HgGeN$_2$ in P3m1 was studied in DFT (PBEsol), where its Fermi velocity averaged over the Fermi surface equals 1.724 10⁵ m/s.
Within DFT (PBE), CuPdNiSn in F-43m (on the lattice of CuPdNiGa) is found to have a magnetic moment per atom of 0.00 μB per atom.
Hf$_2$ZrTiO$_8$ in I$\bar{4}$2m (uniaxially strained by +0.8% along [100]) was studied in GLLB-SC (remark: doubtful), where its harmonic mean of the directional hole effective masses equals 2.139 m0.
Within DFT (LDA), Co$_3$PtSi$_4$ in R3 is found to have an electronic density of states near the Fermi level (within about 0.2 eV) of 0.427 states/eV per atom.
Within CHGNet 0.3.0+D3(BJ) (machine-learned potential), PbZrO$_3$ in Amm2 (under biaxial strain of -0.8% in the (001) plane) is found to have a strain energy per atom of 1.158 meV per atom and a mean in-plane stress (negative in compression) of -1.491 GPa.
Within DFT (r2SCAN), a sheet of In$_2$SeS (ε$_{biax}$ = +3% in plane) (remark: doubtful) is found to have an ionization potential (IP) of 6.30 eV.
Cd$_2$SeTe in R3m was studied in optB88-vdW, where its volume equals 32.8 A^3/atom.
Within DFT (LDA), Ti2NbN3 in Cmmm is found to have an electronic density of states near the Fermi level (within about 0.4 eV) of 0.412 states/eV per atom.
ThCr2Si2-type LaCo$_2$P$_2$ (under biaxial strain of +2% in the (110) plane) was studied in DFT (PBEsol), where its a equals 3.685 Å, its c equals 11.60 Å, its crystallographic density D$_x$ equals 6.723 g/cm3, its mean nearest-neighbour distance equals 2.371 Å, its min. P–1NN distance equals 2.195 Å and its longest P–neighbour distance in the first coordination sphere equals 2.195 Å. When unstrained LaCo2P2 (I4/mmm) is measured, a = 3.815, c = 11.04 Å.
Within DFT (PBEsol), Cs$_2$RbYF$_6$ in Fm$\bar{3}$m (remark: doubtful) is found to have a harmonic mean of the directional hole effective masses of 1.502 m0.
Within DFT (PBE), HfTa$_2$C$_3$ in C2/m (uniaxially strained by +3% along [010]) is found to have a longest Hf–neighbour distance in the first coordination sphere of 2.315 Å and an avg. transverse strain ε$_T$ of -0.655 %.
Within MACE-MPA-0 (machine-learned potential), W$_2$MoO$_9$ in Cmmm (under biaxial strain of +0.8% in the (100) plane) is found to have a volume of 15.8 A^3/atom.